PET-OMat-S (machine-learned potential) gives IrO2 (space group No. 205) (under biaxial strain of +2% in the (111) plane, other dimensions fixed) a strain energy of 15.40 meV/atom and a mean in-plane stress σ_∥ (positive = tensile) of 12.04 GPa. PBEsol predicts that CdZn2O3 (space group No. 119) has a volume of 13 A^3/atom. LDA gives an ultrathin sheet of BiCl3 (uniaxial strain ε_yy = -0.8%, y in-plane and ⊥ shortest lattice vector) a valence band maximum below the vacuum level of 7.8 eV. PBEsol predicts that ZrPtNi2Si4 (space group No. 6) (under 8 GPa) has a longest center-to-vertex distance in the Ni coordination polyhedron of 2.780 angstrom and a volumetric strain of -5.529 %. MACE-MPA-0+D3(BJ) (machine-learned potential) predicts that HfZr3O8 (space group No. 25) (biaxial ε_∥ = -3%, (001) plane) has a strain energy of 36.19 meV/atom and a mean in-plane stress σ_∥ (positive = tensile) of -17.48 GPa. HSE06@PBE gives GeSn3O8 (space group Pmmm) a calculated bandgap of 2.3 eV. GW (G0W0 from PBE) gives tetragonal ZrO2 a calculated minimum direct band gap of 5.679 eV. Experimentally, ZrO2 (tetragonal, P42/nmc) has a smallest direct gap of 5.87 eV (film, nanostructure, 5 nm layers in Al2O3 nanolaminate, Al2O3 absorption subtracted, optical transmission and reflection). PBEsol predicts that RuSi (space group Fm-3m) has a volume of 14 A^3/atom. LDA gives Fe3CoTe4 (space group No. 115) (under biaxial strain of +3% in the (001) plane, other dimensions fixed) (remark: doubtful) a total magnetic moment per atom of 0.7 μB per atom. PBEsol predicts that YScGaN3 (space group No. 156) (remark: doubtful) has a static k value of 52. PBE+D3(BJ) predicts that GeHg2SnO5 (space group No. 156) has a density of states within about 0.2 eV of the Fermi energy of 0.190 states/eV per atom. MACE-MPA-0 (machine-learned potential) predicts that Mg3Zn3Al4N8 (space group No. 5) (-3% axial strain in the [010] direction) has a strain energy of 5.741 meV/atom and a uniaxial tensile stress (negative in compression) of -5.364 GPa. PBE gives Ni3Cu3Sn2 (space group Amm2) (+2.4% biaxial strain in the (100) plane) a unit cell dimension a of 4.219 angstrom, a cell parameter along the b axis of 5.580 angstrom, a c lattice constant of 9.584 angstrom, a density of 8.894 g/cm3, an avg. NN distance r_NN of 2.594 angstrom and a shortest Ni–neighbor distance in the first coordination shell of 2.590 angstrom. PET-OMat-S (machine-learned potential) predicts that perovskite KZnF3 (space group No. 221) (under uniaxial strain of +2% in the [001] direction, other dimensions fixed) has a strain energy of 1.880 meV/atom and a uniaxial tensile stress (negative in compression) of 2.080 GPa. EAM (force field) predicts that Au (space group No. 139) has a volume of 17 A^3/atom. In the lab, Au (Fm-3m) shows a volume of 16.88 Å³/atom (293 K, diffraction). PET-OMAD-S (machine-learned potential) gives GeSiS2Se2 (space group No. 1) (P1 configuration, 58% heteroatomic pairs) a polycrystalline shear wave velocity of 1.944 km/s and a Debye temperature from elastic constants of 220.8 K. TPSS predicts that CuInSnO4 (space group No. 26) (under 7.5 GPa) has a density of states within about 0.4 eV of the Fermi energy of 0.183 states/eV per atom. PBE gives Ta5Co4P4 (space group I4/m) a total magnetic moment per atom of 0.0 μB per atom. PBE predicts that La-123 (Ba2LaCu3O7) (-3% axial strain in the [001] direction) has a volume of 14 A^3/atom. r2SCAN gives HfZrN2 (space group No. 59) (under biaxial strain of +2% in the (001) plane, other dimensions fixed) a density of states within about 0.2 eV of the Fermi energy of 0.274 states/eV per atom and a mean in-plane stress σ_∥ (positive = tensile) of 12.13 GPa. PBEsol predicts that ZnSiO3 (space group No. 44) (+2.4% axial strain in the [100] direction) has a directionally averaged hole effective mass (harmonic mean) of 0.974 m_e, a strain energy of 5.836 meV/atom and a uniaxial tensile stress (negative in compression) of 9.005 GPa. PBEsol gives HgZn4S5 (space group No. 160) a calculated minimum direct band gap of 0.884 eV. LDA predicts that IrRh3 (space group No. 187) has a Fermi-level density of states of 1.269 states/eV per atom. r2SCAN gives Ag2PdSn (space group No. 6) a volume of 18 A^3/atom. PBEsol gives Mg2YCSb (space group No. 123) a density of states within about 0.2 eV of the Fermi energy of 0.120 states/eV per atom, a G_VRH of 65.02 GPa, a VRH Young's modulus of 154.2 GPa, a Poisson's ratio (Voigt–Reuss–Hill average) of 0.186, a longitudinal sound speed in the polycrystalline material of 5.988 km/s and a polycrystalline shear wave velocity of 3.720 km/s. PBEsol predicts that D019 Ti3Ga (space group P63/mmc) (-0.75% biaxial strain in the (0001) plane) has an out-of-plane strain ε_⊥ for the (0001) orientation of 0.429 %. PBE predicts that K2Mg2SbBi (space group No. 99) (remark: without LO-TO splitting) has a highest Γ-point phonon frequency of 250 cm^-1. PBEsol gives Cs2PbGeCl6 (space group Fm-3m) a unit cell dimension a of 10.83 angstrom, a density of 3.969 g/cm3 and an avg. NN distance r_NN of 2.869 angstrom. revPBE gives CaFe2S4 (space group No. 141) (under 9 GPa) (remark: doubtful: the average over energy may be far from the value at the Fermi level itself, and can even change the other way) a density of states within about 0.4 eV of the Fermi energy of 0.518 states/eV per atom. PBEsol gives VHfZrNbO8 (space group No. 82) (under 1.5 GPa) a maximum site-projected spin moment of 1.325 μ_B. PBEsol gives LaCu2 (space group P6/mmm) (at 2 GPa) a volume of 19 A^3/atom. In experiments on LaCu2 (P6/mmm) at ambient pressure, the volume is 20.76 Å³/atom (diffraction). PBE predicts that Nb2RuCu (space group No. 99) has a density of states within about 0.2 eV of the Fermi energy of 0.665 states/eV per atom and a mean magnitude of the group velocity on the Fermi surface of 3.480 10⁵ m/s.